Computed values

crystal, symmetry, system, theory, remark, computed band gap [eV], observed
ordered In0.5Ga0.5Te, "P-6m2, no. 187", -, HSE06@PBE, -, 0.7, -
orthorhombic PtSi, Pnma, "(010) surface, 3.6 Å film", PW91, -, 0.0, "bulk PtSi (B31, Pnma): band gap 0 eV (a metal, no gap)"
LaHg2, "P6/mmm, no. 191", "(11-20) facet, film 5.0 angstroms in thickness", DFT-PBEsol, -, 0.0, -
ordered Ga1.5Al0.5ScP3, "P31m, no. 157", -, DFT-PBEsol, -, 1.4, -
ordered Mg0.5Zn0.5O, "P4/mmm, no. 123", -, DFT-PBEsol, -, 1.6, "Mg0.5Zn0.5O (alloy): band gap 4.5 eV (film, metastable solid solution)"
KCaCO3F, "P-6m2, no. 187", "(11-20) facet, film 7.7 angstroms in thickness", HSE06@PBE, -, 5.5, -
HfPt2Se6, "C2/m, no. 12", "2D slab, 2-layer", DFT (LDA), -, 0.5, -
Ru8Ge2BP, "I4mm, no. 107", -, DFT (r2SCAN), -, 0.0, -
AuBiAsCl, "R3m, no. 160", "2D slab, 2-layer", PBE+D3(BJ), -, 0.0, -
ordered Si0.5Sn0.375Ge0.125, "Pm, no. 6", -, DFT-PBE, -, 0.0, -
Zn2PBr, "R3m, no. 160", "2D slab, 3-layer", hybrid DFT (HSE06), "doubtful: the run may have ended in a false, metastable or unconverged electronic or spin state", 0.8, -
ReSSe, "R3m, no. 160", -, rev-vdW-DF2, -, 0.0, "ReSSe (alloy, P-1): optical gap 1.39 eV (exciton peak in optical absorption)"
beta-GaS, P63/mmc, "sheet, 1 layer", PBE+D3(BJ), -, 2.6, "GaS (hexagonal layered, P63/mmc): optical gap 3.02 eV (few layers, film, 2 layers, UV-visible absorption spectroscopy)"
3R-WS2, R3m, "sheet, 2 layers", DFT-PBE, -, 1.4, "WS2 (R3m): optical gap 2.02 eV (film, 1 layer, photoluminescence band centre)"
GeSb2SeTe3, "R3m, no. 160", "2D slab, 1-layer-thick film", LDA+SOC, -, 0.0, -
ordered Ge0.75Si0.25, "R3m, no. 160", "(11-20) facet, H-passivated thin film, t = 7.9 Å", HSE06@PBE, -, 1.8, -
TaVNb2O10, "Pm, no. 6", -, hybrid DFT (HSE06), -, 3.0, -
CdBe4S3Se2, "R3m, no. 160", "(11-20) facet, film 5.4 angstroms in thickness", hybrid DFT (HSE06), -, 3.4, -
Ni2MnGa, "I4/mmm, no. 139", "(100) facet, film 7.6 angstroms in thickness", DFT-PBE, -, 0.0, "bulk Ni2MnGa (phase not stated): band gap 0 eV (metallic, no gap)"
PtNiSi2, "Pmn21, no. 31", "(100) facet, film 14.0 angstroms in thickness", revPBE, -, 0.0, -
perovskite KMgF3, Pm-3m, -, r2SCAN0, -, 11.0, -
BiSbTe3, "R3m, no. 160", -, hybrid DFT (HSE06), -, 0.3, -
ordered Mg1.5Zn0.5SiO4, "P-3m1, no. 164", -, PBEsol+D3(BJ), -, 4.0, -
MnAu2Al, "Fm-3m, no. 225", "(110) facet, film 4.4 angstroms in thickness", DFT-PBEsol, -, 0.0, -
ordered Cd0.5Hg0.5S0.5Te0.5, "P3m1, no. 156", "(11-20) facet, film 4.4 angstroms in thickness", DFT-PBEsol, -, 1.8, -
WMoSi4, C2/m, -, DFT-PBE, -, 0.0, -
CdHgZnTe3, -, "(010) slab, ~9 Å thick ({100} of the parent tetragonal lattice), outermost Te replaced by Se", GLLB-SC, -, 1.5, -
ordered AlP0.5As0.5, "R3m, no. 160", "(11-20) facet, film 7.9 angstroms in thickness", DFT (r2SCAN), -, 1.6, -
Au6CdZrSe6, "R3, no. 146", -, DFT-PBEsol, -, 0.4, -
ordered Sn0.25Si0.75SSe, "P1, no. 1", -, PBE0@PBE, -, 3.3, -
ordered CuHg0.5Zn0.5, "Pmmm, no. 47", -, DFT-PBE, -, 0.0, -
SnSSe, "P21/m, no. 11", -, HSE06+D3(BJ), -, 1.3, "SnSSe (alloy, P-3m1): band gap 1.59 eV (nanostructure, diffuse reflectance)"